DFT results

At the HSE06 level, the neutral Zr vacancy in Zr$_2$Ti$_2$CrN$_5$ (I4/mmm) (50-site supercell) shows an electronic DOS in a window of about ±0.4 eV centered on the Fermi energy of 0.227 states/eV per atom, a degree of spin polarisation around E$_F$ of -7.43 %, a net spin magnetization integrated over the cell of 14.5 μB and a largest local magnetic moment (spin contribution) of 2.805 μB. According to MACE-MPA-0 (machine-learned potential), a neutral Co-on-Na antisite in Na2CoSe2 (Ibam) (30-atom cell, from the pure elements) (remark: not the ground state) has a formation energy E$_f$ of 2.37 eV. According to PBEsol, Ga$_2$SbS$_4$ (I4/m) has a bulk modulus K of 25 GPa. According to HLE16, ZrGe$_3$(001) (Cmcm) (film thickness 5.7 Å) has a workfunction of 5.00 eV. At the HISS level, ZrAuGa(11-20) (P-6m2) (film thickness 8.7 Å) shows a calculated bandgap of 0.00 eV. According to rVV10, Zr$_3$VS$_8$ (R-3m) has an atomic volume of 22.4 Å³ per atom. According to r2SCAN, the (100) surface of LaCuZnGa2 (I-4m2) (6.4 Å film) (remark: doubtful) has an electronic DOS in a window of about ±0.2 eV centered on the Fermi energy of 0.617 states/eV per atom. At the r2SCAN level, In$_2$Al$_3$GaP$_6$ (Cm) shows a ΔE$_{mix}$ vs. C2/m InGa$_2$P$_3$ and C2/m InAl$_2$P$_3$ of -4.393 meV atom⁻¹. At the r2SCAN level, substitutional Mo on the Ta site (site 1 of 3) in Ta$_5$In (C2/m) (1/20 substitution) shows an a-axis lattice constant of 4.665 Å, a b of 13.74 Å, a unit-cell parameter c of 3.434 Å, an average distance from the dopant site to its 8 nearest neighbors of 2.820 Å and an atomic volume change ΔΩ/Ω$_0$ of -0.687 %. According to r2SCAN+SOC, a neutral V vacancy (next to 5 Ru and 9 V) in V2Ru (P-3m1) (36-atom cell) (remark: doubtful: the average over energy may be far from the value at the Fermi level itself, and can even change the other way) has an electronic DOS in a window of about ±0.4 eV centered on the Fermi energy of 0.692 states/eV per atom. At the SOGGA11 level, BaPt$_3$Ni$_2$ (P6/mmm) shows an electronic DOS in a window of about ±0.4 eV centered on the Fermi energy of 1.183 states/eV per atom. At the r2SCAN level, CeHg (Pm-3m) shows an atomic volume of 27.6 Å³ per atom. When CeHg (Pm-3m) is measured, the volume is 27.61 Å³/atom (diffraction). According to PBEsol, Zr$_2$AuAl$_2$(100) (P4/mbm) (film thickness 13.1 Å) has an electronic DOS in a window of about ±0.2 eV centered on the Fermi energy of 0.619 states/eV per atom. At the PBEsol+DMFT level, substitutional Tl on the K site in K$_2$LiCrF$_6$ (Fm-3m) (1/8 substitution) shows a largest persistent d-electron local moment in the paramagnet of 2.931 μB and a maximum equal-time d-shell moment of 3.014 μB. According to HSE06, In$_2$AlSb$_3$(010) (Pmmn) (film thickness 11.7 Å) (remark: doubtful) has an electronic DOS in a window of about ±0.2 eV centered on the Fermi energy of 0.274 states/eV per atom. According to PBEsol, NiAg$_3$Cu$_2$Al$_8$ (Pm) has a calculated bandgap of 0.00 eV.